DFT results

compound	symmetry	case	lab value	functional	remark	volume [Å³/atom]
orthorhombic AgCoRu	Pmm2, No. 25	-	-	TPSS	-	13.9
cubic As3Ga2In2P	F-43m, No. 216	-	-	HSE	-	25.0
monoclinic H2ILi	P21/m, No. 11	-0.75% (001) biaxial strain	-	rev-vdW-DF2	-	20.1
Zr2SeS	P-3m1	-	-	GGA-PBEsol	-	18.2
tetragonal AsCaCo2P	I4mm, No. 107	-	-	HSE	doubtful	15.0
orthorhombic C8O4Te2	Pnnm, No. 58	-	-	HSE06+D3	-	17.0
tetragonal Au3Cd	I4/mmm, No. 139	-1% [110] uniaxial strain	unstrained Au3Cd (P4/mmm): volume = 17.46 Å³/atom (diffraction)	PET-OMat-S (machine-learned potential)	-	18.5
cubic AgAlPdZn	F-43m, No. 216	-	-	optB88-vdW	-	15.5
CsRb2AsO4	I-42m	-	-	MACE-MPA-0+D3(BJ) (machine-learned potential)	-	22.3
monoclinic AlBCu4Ga2S8	C2, No. 5	-	-	GGA-PBEsol	-	17.0
hexagonal CsMgCl3	P63/mmc	-	-	GGA-PBEsol	-	27.6
trigonal Hg3SeTe5Zn3	P3m1, No. 156	-	-	r²SCAN	-	31.0
Al6GaP4As3	R3m	-0.8% biaxial strain in the (0001) plane	-	HSE	-	21.2
Al3SbAs2	P-3m1	P3m1 order with 17% unlike pairs	-	SevenNet-0 (machine-learned potential)	-	20.3
Sn4As3P	Pm-3m	-	-	rev-vdW-DF2	-	23.6
monoclinic AsF4Rb	C2, No. 5	-	-	GGA-PBEsol	-	18.9
monoclinic Cl5MnMo	C2/c, No. 15	-	-	GGA-PBEsol	-	25.6
hexagonal Al2BaO4	P6322, No. 182	+1.2% (0001) biaxial strain	unstrained Al2BaO4 (P6322): volume = 14.82 Å³/atom (diffraction)	HSE	-	15.2
tetragonal Br2Cl2CrK2	I4/mmm, No. 139	-	-	PET-OMat-S (machine-learned potential)	-	29.6
tetragonal HfN2Ti3	P4mm, No. 99	+0.75% [001] uniaxial strain	-	GGA-PBEsol	-	12.8
rhombohedral Ba2FLiO2	R-3m, No. 166	-	-	r2SCAN+rVV10	-	21.1
MgZn2O3	I-4m2	-	-	MACE-MPA-0 (machine-learned potential)	-	12.4
monoclinic HfMo4O16Zr	Pm, No. 6	-	-	PET-OMAD-S (machine-learned potential)	-	17.9
trigonal SSe7Sn3Ti	P3m1, No. 156	-	-	rVV10	-	25.6
tetragonal Co2MoW	P4/mmm, No. 123	-	-	GGA-PBEsol	-	12.6
orthorhombic CoMnV6	Cmmm, No. 65	under an applied pressure of 5 GPa	-	r2SCAN+rVV10	-	11.9
monoclinic Ge3Si5Sn2	Cm, No. 8	+1.5% [001] uniaxial strain	-	SevenNet-0 (machine-learned potential)	-	24.1
cubic perovskite LaMnO3	-	-	LaMnO3 (Pnma): volume = 12.24 Å³/atom (298 K, diffraction)	r²SCAN	-	11.9
C10H6B2F4N4	C2/m	at 2 GPa	C10H6B2F4N4 (C2/m) at ambient pressure: volume = 11.02 Å³/atom (295 K, diffraction)	rVV10	-	9.4
cubic Co4SnU	F-43m, No. 216	+0.5% [111] uniaxial strain	-	PET-OMat-S (machine-learned potential)	-	14.1
TiCoSi	Pnma	at 4 GPa	-	PET-MAD-S 1.6 (machine-learned potential)	-	12.5
WHf4C5	R3m	-	-	r²SCAN	-	15.0